Formula	Symmetry	Functional	Volume per atom [Å^3/atom]	experimental value
orthorhombic Mo2N	Pmmn, no. 59	SevenNet-l3i5 (machine-learned potential)	12.2	Mo2N (I41/amd): volume = 11.76 Å³/atom (diffraction)